Computed values

Compound & Symmetry & Case & Method & Remark & Calculated band gap [eV] & observed \\
\hline
LiSr2AuO4 & P4/mmm & +1% biaxial strain in the (001) plane & DFT-PBEsol & - & 1.30 & - \\
CrSeBr & C2/m, monoclinic & spins 120° spiral & DFT-HSE06 & - & 1.98 & - \\
In3Al2GaN5As & Cm & -1.5% uniaxial strain along [010] & DFT-HSE06 & - & 0.00 & - \\
SnNb$_{3}$O$_{6}$ & P6$_{3}$22, hexagonal & - & DFT-r2SCAN & - & 0.00 & - \\
hexagonal LiO & P63/mmc & - & DFT-PBEsol & - & 2.11 & optical gap = 3.0 eV (powder, 295 K, UV/Vis diffuse reflectance) \\
PtPd$_{2}$CoGe$_{8}$ & C2, monoclinic & - & DFT-HSE06 & - & 0.00 & - \\
YGaBr6 & Fm-3m & - & DFT-HSE06 & - & 1.98 & - \\
WZnPb$_{2}$O$_{6}$ & I4/m, tetragonal & - & DFT-HSE06 & - & 3.40 & - \\
IAtCl$_{2}$ & P$\bar{1}$, triclinic & - & rVV10 & - & 0.29 & - \\
ReLaK$_{2}$N$_{4}$ & I$\bar{4}$, tetragonal & - & DFT-HSE06 & doubtful: it relaxed to a cell whose proportions differ from the given one's by over 8% & 3.00 & - \\
Fe3Al & Fm-3m & - & DFT-HSE06 & - & 0.00 & band gap = 0 eV (metallic, no gap) \\
TaSe$_{2}$ & Fmm2, orthorhombic & -2% biaxial strain in the (010) plane & rVV10 & - & 0.00 & unstrained TaSe2 (2H, P63/mmc): band gap = 0 eV (a metal, no gap) \\
C$_{6}$FI$_{2}$N$_{3}$O$_{6}$ & C2, monoclinic & at 0.5 GPa & HSE06+D3 & - & 3.00 & - \\
LuMg$_{2}$SbO$_{6}$ & R3, rhombohedral & on the lattice of Mg2ScSbO6 & DFT-PBEsol & - & 3.40 & - \\
Al$_{3}$In$_{4}$P$_{6}$Sb & R3m, rhombohedral & - & DFT-HSE06 & - & 1.16 & - \\
Ag$_{2}$AsOF$_{5}$ & Imm2, orthorhombic & -1% biaxial strain in the (001) plane & DFT-HSE06 & - & 3.32 & - \\
TiS$_{2}$ & - & nanosheet, on the lattice of HfS2 & DFT-PBEsol & - & 0.56 & - \\
PrAgAl3 & I4mm & - & DFT-r2SCAN & - & 0.00 & - \\
AgBiTe & C2/c & - & BEEF-vdW & - & 0.18 & - \\
SnNiLa & P6$_{3}$/mmc, hexagonal & - & DFT-PBEsol & - & 0.00 & SnNiLa (Pnma): band gap = 0 eV (a metal, no gap) \\
LuGe$_{3}$ & Cmcm, orthorhombic & - & DFT-PBEsol & - & 0.00 & - \\
In$_{4}$Sb$_{3}$Se & Cmmm, orthorhombic & - & DFT-PBEsol & - & 0.00 & - \\
Ir$_{4}$SiGe & Pmn2$_{1}$, orthorhombic & +1.8% shear strain between [100] and [001] & DFT-r2SCAN & - & 0.00 & - \\
AuAg$_{3}$S$_{2}$ & R32, rhombohedral & - & DFT-r2SCAN & - & 1.40 & - \\